Calculated properties

crystal & symmetry & system & method & remark & result & experiment \\
\hline
alpha-Sn & Fd-3m & at 2 GPa & PET-OMAD-S (machine-learned potential) & - & longitudinal wave speed c_L in a polycrystal 3.450 km s⁻¹; shear sound speed (polycrystalline) 1.735 km s⁻¹; elastic-constant Debye temperature T_D 180.2 K & Sn (I41/amd) at ambient pressure: longitudinal speed of sound = 3320 m/s (298 K, rolled), transverse speed of sound = 1.67 km/s (polycrystal, 295 K); Sn (gray, Fd-3m) at ambient pressure: Debye temperature = 210 K \\
alpha-GeTe & R3m & +1% biaxial strain in the (11-20) plane & PBEsol & - & compression modulus 40 GPa & unstrained GeTe (R3m): bulk modulus = 36.7 GPa (resonant ultrasound spectroscopy at room temperature) \\
ordered Ta0.5Nb0.5Si2 & P4/mmm & - & PBEsol & without LO-TO splitting & highest phonon wavenumber at q = 0 (without LO–TO splitting) 339 cm^-1 & - \\
aluminum (Al) & - & under 5 GPa & r²SCAN & - & bulk resistivity at room temperature 1.7 μΩ-cm & Al (fcc, Fm-3m) at ambient pressure: resistivity = 2.7 μΩ cm (298 K) \\
B2 YZn & - & - & revPBE & - & enthalpy of formation -0.40 eV per atom & formation enthalpy = -89.7 kJ/mol, or -0.465 eV per atom (give or take 0.023, extrapolated from higher temperatures, at 298 K, from the vapour pressure of zinc) \\
wurtzite boron phosphide & P6_3mc & - & PBE & - & V/N 11.8 Å³ per atom & BP (F-43m): volume = 11.77 Å³/atom (diffraction) \\
Sr5Pb3 & I4/mmm & - & PBE & doubtful: the cell and its end members may not have kept one structure & ΔH_mix from the Fm-3m end members Sr and Pb -327.8 meV/atom & - \\
cesium iodide (CsI) & Fm-3m & - & PBEsol & - & ν_H 0.307; longitudinal wave speed c_L in a polycrystal 2.039 km s⁻¹; shear sound speed (polycrystalline) 1.077 km s⁻¹; elastic-constant Debye temperature T_D 93.74 K & CsI (CsCl structure, Pm-3m): Debye temperature = 126 K (298 K, from elastic constants); CsI (CsCl type, Pm-3m): longitudinal speed of sound = 2.225 km/s (286 K, Hill average of single-crystal elastic constants, ultrasonic pulse), transverse speed of sound = 1.276 km/s (286 K, Hill average of single-crystal elastic constants, ultrasonic pulse); CsI (Pm-3m): Poisson's ratio = 0.255 (298 K, adiabatic, Hill average of single-crystal elastic constants, ultrasonic) \\
RhIrAgCu & P3m1 & - & optB88-vdW & - & V/N 14.7 Å³ per atom & - \\
lithium iodide (LiI) & Fm-3m & - & r²SCAN & - & unit-cell edge length a 5.995 angstrom; density 4.126 g/cm3; average nearest-neighbor distance 2.998 angstrom; min. Li–1NN distance 2.998 angstrom; distance from Li to its farthest first-shell neighbor 2.998 angstrom & a = 6 Å (rock salt, X-ray diffraction), density = 4.06 g/cm³ (B1) \\
ScAuGe & P63mc & +0.5% biaxial strain in the (0001) plane & PBEsol & - & V/N 18.3 Å³ per atom & unstrained ScAuGe (P63mc): volume = 18.34 Å³/atom (diffraction) \\
fluorite-type nickel disilicide & - & under 8 GPa & PBEsol & - & minimum optical phonon frequency ω_min at the Γ point (imaginary modes negative) 339.2 cm^-1; λ_e-ph 0.271; mean free path of electrons at 300 K 13.94 nm & - \\